Crystal	Symmetry	System	Functional	Remark	Result	expt.
La3AuS6	P-1	-	SevenNet-0 (machine-learned potential)	-	V/N 26.0 Å3/atom	-
CsCuBr3	I4/mmm, No. 139	neutral Br vacancy (site 2 of 2), 30-atom host supercell	GAM	-	total spin magnetic moment of the cell 0.997 μ_B; largest atomic spin magnetic moment 0.255 μ_B	-
Ti3TaRu2	P4/mmm, No. 123	(110) slab, thickness t = 8.6 Å	r2SCAN+SOC	-	workfunction 4.46 eV	-
YIr3AlB	P6_3/mmc, No. 194	-	PBEsol	-	enthalpy of formation -0.55 eV per atom	-
CoSn8	P-62m, No. 189	-	r2SCAN+rVV10	doubtful: it includes the strain energy of another functional's geometry	enthalpy of formation 0.13 eV per atom	-
tetragonal CsAgCl2	-	(100) slab, thickness t = 9.9 Å	HSE06	-	IP 6.28 eV	-
TaNbPd	P4/nmm, No. 129	neutral Ta vacancy, relative to the pure elements, supercell of 24 atoms	PET-MAD-S 1.6 (machine-learned potential)	-	energy of formation 2.72 eV	-
MgSb2F8	C2/m, No. 12	two-dimensional structure, number of layers: 1	PBEsol+D3(BJ)	-	theoretical band gap 5.44 eV	-
MgLa2Cu2	P4/mbm, No. 127	(101) slab, thickness t = 5.2 Å	optPBE-vdW	-	mean density of states in a window of roughly ±0.2 eV centred on EF 1.209 states/eV per atom	-
Ti4CrCN4	C2/m, No. 12	neutral Ti vacancy (next to 2 C and 4 N), 30-atom host supercell	HSEsol	not the ground state	total spin magnetic moment of the cell 6.543 μ_B; largest atomic spin magnetic moment 2.499 μ_B	-
NbW2MoS8	Pmm2, No. 25	neutral W vacancy (site 1 of 2), 24-atom host supercell	GFN1-xTB (tight binding)	-	mean density of states in a window of roughly ±0.4 eV centred on EF 0.540 states/eV per atom	-
Ti3Al7	C2/m, No. 12	(110) slab, thickness t = 11.2 Å	SCAN+rVV10	doubtful: it includes the strain energy of another functional's geometry	surface formation energy 1.99 J/m²	-
SrRh2As2	P2_1/c, No. 14	-	r2SCAN	-	V/N 20.2 Å3/atom	-
BaIn4Ge2	P4_2/mnm, No. 136	Si-for-Ge substitution, 1 of 8 replaced	HSE06	-	substitution energy 0.47 eV	-
Sc2FeSi2	C2/m	Al substituting for Si (3-fold site), 1 in 12	r2SCAN	-	lattice parameter along the a axis 9.859 Å; b 3.993 Å; c-axis length 9.403 Å; average distance from the impurity site to the 3 nearest atoms 2.352 Å; atomic volume change ΔΩ/Ω0 0.969 %	-
Sc2Ag2SnS6	C2/m, No. 12	-	r2SCAN+rVV10	-	CBM effective mass 0.56 m_e	-
Ti3SiO	Cmcm, No. 63	-	r2SCAN	-	lattice parameter along the a axis 3.140 Å; b 10.37 Å; c-axis length 7.955 Å	-
Ti4TaRu	C2/m	-	optB88-vdW	doubtful: it includes the strain energy of another functional's geometry	enthalpy of formation -0.26 eV per atom	-
SnS2	I-42d, No. 122	Sb-for-Sn substitution, 1 of 10 replaced	PBEsol	-	substitution energy 1.55 eV	-
Ag2S	P2_12_12_1, No. 19	(001) slab, thickness t = 7.1 Å	r2SCAN	-	surface formation energy 0.35 J/m²	-
GeS	Amm2, No. 38	Sb-for-Ge substitution (4-fold site), 1 of 12 replaced	r2SCAN+rVV10	-	substitution energy 0.46 eV	-
ScAu8Ag2	-	thin (100)-oriented layer, thickness ≈ 14 Å, indices referred to the ordered cell, Zn substituted for the outermost Ag	vdW-DF-cx	-	mean density of states in a window of roughly ±0.2 eV centred on EF 0.281 states/eV per atom	-
SnTe5	P2/m	-	r2SCAN+D3(BJ)-ATM	-	V/N 32.3 Å3/atom	-
InAl5N5As	P3m1, No. 156	Sn-for-In substitution, 1 of 4 replaced	r2SCAN	-	mean density of states in a window of roughly ±0.4 eV centred on EF 0.075 states/eV per atom	-
Sr2MnGe2O7	P-421m	-	r2SCAN	-	theoretical width of the largest electronic gap close to EF 1.613 eV; theoretical occupied-unoccupied gap 1.613 eV	band gap = 3.5 eV (powder, diffuse reflectance)
Fe3PtAl4	P4/mmm	neutral Fe vacancy (site 1 of 3), 32-atom cell	PBEsol	-	avg. 1NN radial relaxation around the defect (+ outward, − inward) -0.031 Å; maximum atomic displacement in the host lattice 0.051 Å	-
Cr2Co	I4/mmm, No. 139	Mn-for-Co substitution, 1 of 9 replaced	PBEsol	doubtful	total spin magnetic moment of the cell 1.476 μ_B	-
BaPtBiO6	P312	neutral Bi interstitial, 27-atom cell	r2SCAN	-	mean density of states in a window of roughly ±0.4 eV centred on EF 0.002 states/eV per atom	-
Sc8Ni6InSn	P2/m, No. 10	-	MACE-MPA-0 (machine-learned potential)	doubtful: the cell and its end members may not have kept one structure	E_mix (ref. Sc4Ni3In and Sc4Ni3Sn, both R-3m) -0.210 meV per atom	-
CaVF4	I41md	Br substituting for F (next to 1 Ca and 2 V), 1 in 16	PBEsol	-	total spin magnetic moment of the cell 12 μ_B; largest atomic spin magnetic moment 2.376 μ_B	-
LaRhNiP2	P4/nmm, No. 129	(100) slab, thickness t = 6.1 Å	PBEsol	-	surface formation energy 1.39 J/m²	-
InAl2BN4	P-42m, No. 111	neutral Al vacancy, 64-atom host supercell	HSE06	-	theoretical width of the largest electronic gap close to EF 1.322 eV; theoretical occupied-unoccupied gap 0.392 eV; total spin magnetic moment of the cell 3 μ_B; largest atomic spin magnetic moment 0.433 μ_B	-